Simulation summary

When Rh3IrAl4 in #123 ((110)-plane biaxial strain: -2%) is calculated with DFT (r2SCAN), the atomic volume is 12.9 Å³ per atom.
When SeO2 in Pmc21 (-1.5% biaxial strain in the (100) plane) is calculated with HSE06+D3, the lattice strain perpendicular to the (100) planes is 0.139 %.
When Rh4NiCu in #156 (ε_[0001] = -0.8%, uniaxial) is calculated with DFT (PBEsol), the atomic volume is 12.8 Å³ per atom.
When Ti3Mo2C2N3 in #160 (under 12 GPa) is calculated with rSCAN, the average DOS within approximately ±0.2 eV of the Fermi level is 0.404 states/eV per atom.
When Pb4S3Se in #38 is calculated with rev-vdW-DF2, the atomic volume is 26.7 Å³ per atom.
We ran DFT (PBEsol) on MgLi2SiSe4 in #121 and found that its wavenumber of the lowest-lying optical phonon at the Brillouin zone centre (negative if imaginary) is 64.53 cm⁻¹.
When wolframite-type manganese molybdate ((001)-plane biaxial strain: -1.5%) is calculated with hybrid DFT (HSE06), the largest atomic spin magnetic moment is 4.485 μB.
When BaCd3O4 in Cmmm is calculated with DFT (PBEsol), the average DOS within approximately ±0.2 eV of the Fermi level is 0.161 states/eV per atom.
We ran hybrid DFT (HSE06) on layered perovskite strontium orthotitanate ([110]–[001] shear strain: +3%) (remark: doubtful) and found that its electron effective mass is 0.61 m₀.
We ran hybrid DFT (HSE06) on tetragonal scheelite bismuth vanadate ((001)-plane biaxial strain: +0.8%) and found that its atomic volume is 12.7 Å³ per atom. As measured, unstrained BiVO4 (Pbcn) has a volume of 13.46 Å³/atom (diffraction).
We ran PET-MAD-S 1.6 (machine-learned potential) on BaAgCuPb2 in #129 and found that its wavenumber of the lowest-lying optical phonon at the Brillouin zone centre (negative if imaginary) is 21.96 cm⁻¹.
When Sc4Cu3Pd in Cmmm is calculated with DFT (r2SCAN), the mass per unit volume is 5.731 g/cm3, the mean nearest-neighbor separation is 2.812 Å, the lattice parameter a is 6.519 Å, the b is 13.01 Å, the lattice constant c is 3.258 Å and the mean bond length between the Cu site and its 8 nearest neighbours is 2.815 Å.
We ran vdW-DF2 on Ag7Ge in Fm-3m (-0.5% biaxial strain in the (001) plane) and found that its average DOS within approximately ±0.2 eV of the Fermi level is 0.279 states/eV per atom.
We ran SevenNet-0 (machine-learned potential) on Mg4RhPd2Ag in #166 ((11-20)-plane biaxial strain: +1.5%) and found that its atomic volume is 16.7 Å³ per atom.
We ran vdW-DF-cx on MoReTe4 in #187 (remark: doubtful: the average over energy may be far from the value at the Fermi level itself, and can even change the other way) and found that its average DOS within approximately ±0.2 eV of the Fermi level is 0.662 states/eV per atom.
We ran B3PW91 on RbH3Cu2S2O10 in C2/m (on the lattice of KH3Cu2S2O10) and found that its net magnetic moment μ is 0.11 μ_B/atom.
When PdGeS2Se in C2/m (+0.75% biaxial strain in the (010) plane) is calculated with r2SCAN+rVV10, the electron effective mass is 0.41 m₀.
When L12 CoPt3 (ε_[110] = -1.5%, uniaxial) is calculated with BEEF-vdW (remark: doubtful), the net magnetic moment μ is 0.77 μ_B/atom. When unstrained Co0.25Pt0.75 (Pm-3m) is measured, the saturation moment per atom is 0.61 μB.
We ran hybrid DFT (HSE06) on Rb3NbO4 in #121 ((100)-plane biaxial strain: +1.5%) and found that its lattice constant c is 11.29 Å, its mass per unit volume is 3.445 g/cm3, its mean nearest-neighbor separation is 2.215 Å, its minimum first-shell distance around Rb is 2.787 Å, its distance from rubidium to the furthest atom in its first coordination sphere is 2.896 Å and its lattice strain perpendicular to the (100) planes is -1.771 %.
We ran DFT (PBEsol) on FeCoSi in #62 ((010)-plane biaxial strain: +2.4%) and found that its distance from cobalt to the furthest atom in its first coordination sphere is 2.788 Å and its lattice strain perpendicular to the (010) planes is -1.925 %.
When Pb2ZrSnO6 in #25 ((001)-plane biaxial strain: +1%) is calculated with DFT (r2SCAN) (remark: doubtful), the hole eff. mass (directional harmonic avg.) is 1.386 m₀.
We ran rev-vdW-DF2 on AlGaPbBr6 in #146 (ε_[11-20] = -0.5%, uniaxial) and found that its hole eff. mass (directional harmonic avg.) is 1.227 m₀, its ΔE vs. the undeformed cell is 0.064 meV/atom and its uniaxial stress (tension positive) is -0.074 GPa.
We ran PET-OMat-S (machine-learned potential) on Ba2PbTe3 in P-3m1 and found that its atomic volume is 41.4 Å³ per atom.
When NaAg3HfTe4 in #215 is calculated with DFT (LDA), the hole eff. mass (directional harmonic avg.) is 0.518 m₀.
When MgCdSe2 in P-6m2 is calculated with DFT (LDA), the heat of formation is -0.77 eV/atom.
When MgIn2Se2Te2 in #5 (ε_biax = -3.6% in the (001) plane, all other strains zero) is calculated with DFT (LDA), the calculated lowest direct bandgap is 0.848 eV.
When Mg3Y2CuAu in #1 is calculated with optB88-vdW (remark: doubtful: it includes the strain energy of another functional's geometry), the energy per atom referenced to the Amm2 atomic arrangement is 0.307 meV/atom.
We ran DFT (LDA) on Cs2CuMnI5Cl in #42 (up-up-down spin configuration) and found that its net magnetic moment μ is 0.13 μ_B/atom.
We ran optB88-vdW on LiNbOsSn in F-43m and found that its c44 is 94.32 GPa, its Poisson's ratio (Hill) is 0.314, its vL (polycrystal) is 5.006 km s⁻¹, its transverse elastic wave velocity in the polycrystal is 2.609 km s⁻¹ and its Debye temperature derived from elastic moduli is 343.8 K.
We ran DFT (r2SCAN) on Fr2Ni2Br3Cl3 in #166 (cell parameters taken from Fr2Pd2Br3Cl3) and found that its net magnetic moment μ is 0.40 μ_B/atom.
We ran MACE-MPA-0 (machine-learned potential) on rutile TiO2 in P42/mnm and found that its atomic volume is 10.7 Å³ per atom. Measurements on it find a volume of 10.41 Å³/atom (diffraction).
When W4Ge3Si5 in Cm is calculated with PET-MAD-S 1.6 (machine-learned potential), the G_VRH is 157.2 GPa, the VRH Young's modulus is 369.3 GPa, the Poisson's ratio (Hill) is 0.175, the vL (polycrystal) is 6.071 km s⁻¹, the transverse elastic wave velocity in the polycrystal is 3.811 km s⁻¹ and the Debye temperature derived from elastic moduli is 518.5 K.